crystal & symmetry & functional & result \\
\hline
monoclinic CdNi$_{2}$O$_{3}$ & P2$_{1}$/m, monoclinic & r2SCAN+U & magnetic moment 0.00 μB/atom \\
triclinic Li$_{10}$Be$_{2}$O$_{7}$ & P-1, triclinic & PBE & D$_{calc}$ 2.11 g/cm3; decomposition energy (negative if stable) 45 meV/atom; energy of cohesion 4.37 eV atom⁻¹ \\
BaSrCaP2 & P3m1 & r2SCANh & magnetic moment 0.00 μB/atom \\
rhombohedral EuScO$_{3}$ & R-3, rhombohedral & the Hubbard-I limit (on PBEsol, with multiplets scaled to measurement) & charge transfer energy Δ$_{CT}$ from the occupied bands to the 4f shell 3.2 eV; Ln valence from DFT+Hubbard-I 3 \\